First-principles data

## trigonal GaAlSb2 (P3m1)
PET-MAD-S 1.6 (machine-learned potential) results
G_VRH: 29.25 GPa
isotropic Young's modulus in the Voigt–Reuss–Hill (VRH) scheme: 73.57 GPa
elastic stiffness coefficient c11: 93.85 GPa
elastic stiffness coefficient c12: 34.59 GPa
elastic stiffness coefficient c13: 22.21 GPa
elastic stiffness coefficient c33: 109.3 GPa

## monoclinic NbTi2VO8 (Cm)
PET-OMat-S+D3(BJ) (machine-learned potential) results
G_VRH: 57.21 GPa
isotropic Young's modulus in the Voigt–Reuss–Hill (VRH) scheme: 154.3 GPa
ν_H: 0.349
speed of sound (longitudinal, polycrystalline): 7.832 km s⁻¹
transverse sound velocity v_t of the polycrystalline aggregate: 3.775 km s⁻¹
elastic-constant Debye temperature T_D: 541.9 K

## hcp Cu (P63/mmc)
EAM (force field) results
G_VRH: 45.04 GPa
isotropic Young's modulus in the Voigt–Reuss–Hill (VRH) scheme: 122.3 GPa
elastic stiffness coefficient c11: 221.5 GPa
elastic stiffness coefficient c12: 127.5 GPa
elastic stiffness coefficient c13: 80.78 GPa
elastic stiffness coefficient c33: 264.9 GPa
lab value: Cu (Fm-3m): shear modulus 46 GPa (99.90% pure), Young's modulus 129.8 GPa (isotropic)

## titanium(IV) oxide(B)
Buckingham (force field) results
G_VRH: 52.55 GPa
isotropic Young's modulus in the Voigt–Reuss–Hill (VRH) scheme: 143.9 GPa
ν_H: 0.370
speed of sound (longitudinal, polycrystalline): 8.284 km s⁻¹
transverse sound velocity v_t of the polycrystalline aggregate: 3.767 km s⁻¹
elastic-constant Debye temperature T_D: 553.2 K
lab value: TiO2 (phase not stated): Young's modulus 280 GPa (typical, dense ceramic); TiO2 (rutile, P42/mnm): shear modulus 110 GPa (298 K), Poisson's ratio 0.27, longitudinal speed of sound 9400 m/s, or 9.4 km/s (average value), transverse speed of sound 5.076 km/s (single crystal, 298 K, Hill average from single-crystal constants, Brillouin scattering), Debye temperature 784.4 K (298 K, from elastic constants, Hill average of single-crystal elastic constants, ultrasonic pulse)

## cubic barium zirconium oxide
PET-MAD-S 1.6 (machine-learned potential) results
G_VRH: 99.07 GPa
isotropic Young's modulus in the Voigt–Reuss–Hill (VRH) scheme: 244.3 GPa
elastic stiffness coefficient c11: 312.6 GPa
elastic stiffness coefficient c12: 72.50 GPa
elastic stiffness coefficient c44: 87.12 GPa
ν_H: 0.233
lab value: shear modulus 103 GPa, Young's modulus 243 GPa, Poisson's ratio 0.237 (polycrystal, 96% dense, 298 K)

## cubic LaGaO3 (lanthanum gallium oxide) (Pm-3m)
GGA-PBE results
G_VRH: 101.0 GPa
isotropic Young's modulus in the Voigt–Reuss–Hill (VRH) scheme: 254.7 GPa
elastic stiffness coefficient c11: 304.0 GPa
elastic stiffness coefficient c12: 114.1 GPa
elastic stiffness coefficient c44: 105.3 GPa
ν_H: 0.261

## monoclinic Ta7NbC8 (C2/m)
PET-OMat-S (machine-learned potential) results
G_VRH: 175.1 GPa
isotropic Young's modulus in the Voigt–Reuss–Hill (VRH) scheme: 443.0 GPa

## Co3Cu4Ti (P3m1)
SevenNet-0 (machine-learned potential) results
G_VRH: 30.87 GPa
isotropic Young's modulus in the Voigt–Reuss–Hill (VRH) scheme: 85.52 GPa
elastic stiffness coefficient c11: 179.8 GPa
elastic stiffness coefficient c12: 117.1 GPa
elastic stiffness coefficient c13: 74.46 GPa
elastic stiffness coefficient c33: 225.4 GPa

## trigonal CdHgSSe (P3m1)
GGA-PBE results
G_VRH: 14.85 GPa
isotropic Young's modulus in the Voigt–Reuss–Hill (VRH) scheme: 40.32 GPa
elastic stiffness coefficient c11: 68.18 GPa
elastic stiffness coefficient c12: 40.21 GPa
elastic stiffness coefficient c13: 32.56 GPa
elastic stiffness coefficient c33: 77.97 GPa

## trigonal In4AlBP6 (P3m1)
PET-OMAD-S (machine-learned potential) results
G_VRH: 28.53 GPa
isotropic Young's modulus in the Voigt–Reuss–Hill (VRH) scheme: 75.70 GPa
elastic stiffness coefficient c11: 101.1 GPa
elastic stiffness coefficient c12: 57.92 GPa
elastic stiffness coefficient c13: 46.20 GPa
elastic stiffness coefficient c33: 159.8 GPa

## orthorhombic Al3PSb2 (Imm2)
DFT-LDA results
G_VRH: 36.91 GPa
isotropic Young's modulus in the Voigt–Reuss–Hill (VRH) scheme: 93.12 GPa
ν_H: 0.262
Vickers hardness predicted by an empirical model: 5.574 GPa
speed of sound (longitudinal, polycrystalline): 5.417 km s⁻¹

## tetragonal LiSrGaP2 (I-4m2)
PET-OMat-S (machine-learned potential) results
G_VRH: 26.26 GPa
isotropic Young's modulus in the Voigt–Reuss–Hill (VRH) scheme: 67.65 GPa
elastic stiffness coefficient c11: 136.2 GPa
elastic stiffness coefficient c12: 7.67 GPa
elastic stiffness coefficient c13: 23.91 GPa
elastic stiffness coefficient c33: 97.05 GPa

## Fe2Pt3Pd3 (P-4m2)
EAM (force field) results
G_VRH: 71.47 GPa
isotropic Young's modulus in the Voigt–Reuss–Hill (VRH) scheme: 195.6 GPa
elastic stiffness coefficient c11: 307.9 GPa
elastic stiffness coefficient c12: 217.3 GPa
elastic stiffness coefficient c13: 217.7 GPa
elastic stiffness coefficient c33: 304.6 GPa

## cubic FeCoMn2 (Fm-3m)
PET-OMat-S (machine-learned potential) results
G_VRH: 96.41 GPa
isotropic Young's modulus in the Voigt–Reuss–Hill (VRH) scheme: 237.4 GPa
elastic stiffness coefficient c11: 233.5 GPa
elastic stiffness coefficient c12: 104.0 GPa
elastic stiffness coefficient c44: 125.9 GPa
ν_H: 0.231

## Y3GaN4 (R-3m)
SevenNet-0 (machine-learned potential) results
G_VRH: 43.96 GPa
isotropic Young's modulus in the Voigt–Reuss–Hill (VRH) scheme: 120.6 GPa
elastic stiffness coefficient c11: 228.7 GPa
elastic stiffness coefficient c12: 141.1 GPa
elastic stiffness coefficient c13: 102.4 GPa
elastic stiffness coefficient c33: 258.2 GPa

## orthorhombic Na2SiO3 (disodium metasilicate) (Cmc21)
GGA-PBE results
G_VRH: 34.98 GPa
isotropic Young's modulus in the Voigt–Reuss–Hill (VRH) scheme: 88.08 GPa

## trigonal HgMgS2 (P3m1)
SevenNet-l3i5+D3(BJ) (machine-learned potential) results
G_VRH: 14.81 GPa
isotropic Young's modulus in the Voigt–Reuss–Hill (VRH) scheme: 40.73 GPa
elastic stiffness coefficient c11: 75.31 GPa
elastic stiffness coefficient c12: 49.13 GPa
elastic stiffness coefficient c13: 39.09 GPa
elastic stiffness coefficient c33: 83.91 GPa

## orthorhombic Ag2GaAlS4 (Aem2)
PET-MAD-S 1.6 (machine-learned potential) results
G_VRH: 11.05 GPa
isotropic Young's modulus in the Voigt–Reuss–Hill (VRH) scheme: 31.21 GPa
maximum zone-centre phonon frequency ω_max of the modelled cell: 468.8 1/cm
relative energy E_rel (reference: I-4 ordering): 67.60 meV/atom

## PbSe (Fm-3m), on the lattice of PbS
PET-OMAD-S (machine-learned potential) results
G_VRH: 25.40 GPa
isotropic Young's modulus in the Voigt–Reuss–Hill (VRH) scheme: 68.68 GPa
elastic stiffness coefficient c11: 197.9 GPa
elastic stiffness coefficient c12: 16.76 GPa
elastic stiffness coefficient c44: 6.66 GPa
ν_H: 0.352
lab value: unstrained PbSe (Fm-3m): shear modulus 25.3 GPa (300 K, from measured sound speeds, ultrasonic pulse-echo), Young's modulus 65.2 GPa (300 K, ultrasonic pulse-echo), C12 19 GPa (300 K), Poisson's ratio 0.27 (polycrystal, PECS sintered); unstrained PbSe (rock salt, Fm-3m): C11 123.7 GPa (298 K), C44 16.42 GPa (195.8 K)

## tetragonal GeZrN2 (P4/mmm)
PET-OMat-S (machine-learned potential) results
G_VRH: 79.64 GPa
isotropic Young's modulus in the Voigt–Reuss–Hill (VRH) scheme: 208.1 GPa
elastic stiffness coefficient c11: 307.2 GPa
elastic stiffness coefficient c12: 115.8 GPa
elastic stiffness coefficient c13: 105.2 GPa
elastic stiffness coefficient c33: 346.2 GPa

## monoclinic Ti3CN2 (C2/m), C2/m ordered phase
GFN1-xTB (tight binding) results
G_VRH: 116.3 GPa
isotropic Young's modulus in the Voigt–Reuss–Hill (VRH) scheme: 301.4 GPa
maximum zone-centre phonon frequency ω_max of the modelled cell: 553.3 1/cm
relative energy E_rel (reference: C2/c ordering): 2.522 meV/atom
ν_H: 0.296
speed of sound (longitudinal, polycrystalline): 8.625 km s⁻¹

## zinc blende ZnS (F-43m)
DFT-LDA results
G_VRH: 36.93 GPa
isotropic Young's modulus in the Voigt–Reuss–Hill (VRH) scheme: 96.85 GPa
elastic stiffness coefficient c11: 115.6 GPa
elastic stiffness coefficient c12: 70.58 GPa
elastic stiffness coefficient c44: 51.42 GPa
lab value: shear modulus 31.5 GPa (sphalerite, 298 K), Young's modulus 74.5 GPa (zinc blende), C11 102 GPa (sphalerite, single crystal, 298 K), C12 65.3 GPa (single crystal, 300 K), C44 46 GPa (cubic)

## cubic IrLi3N (Pm-3m)
SevenNet-0 (machine-learned potential) results
G_VRH: 18.97 GPa
isotropic Young's modulus in the Voigt–Reuss–Hill (VRH) scheme: 48.56 GPa
elastic stiffness coefficient c11: 98.81 GPa
elastic stiffness coefficient c12: 5.76 GPa
elastic stiffness coefficient c44: 9.34 GPa
ν_H: 0.280

## tetragonal Al5P4As (I-4m2)
SevenNet-0 (machine-learned potential) results
G_VRH: 32.82 GPa
isotropic Young's modulus in the Voigt–Reuss–Hill (VRH) scheme: 87.16 GPa
elastic stiffness coefficient c11: 132.9 GPa
elastic stiffness coefficient c12: 50.02 GPa
elastic stiffness coefficient c13: 69.13 GPa
elastic stiffness coefficient c33: 116.8 GPa